Calculated properties

| crystal | space group | case | theory | atomic volume [Å³ per atom] | expt. |
|---|---|---|---|---|---|
| rock-salt ZrN | Fm-3m | - | optB88-vdW | 12.1 | volume 11.99 Å³/atom (diffraction) |
| trigonal ordered GaTe0.5Se0.5 | No. 156 | [11-20] axis strained uniaxially by +1.6% | PBE+D3(BJ) | 27.4 | - |
| rhombohedral B5N3As2 | No. 160 | - | PBEsol | 8.8 | - |
| cubic ordered Si0.5Sn0.5 | No. 221 | - | PET-MAD-S 1.6 (machine-learned potential) | 20.8 | - |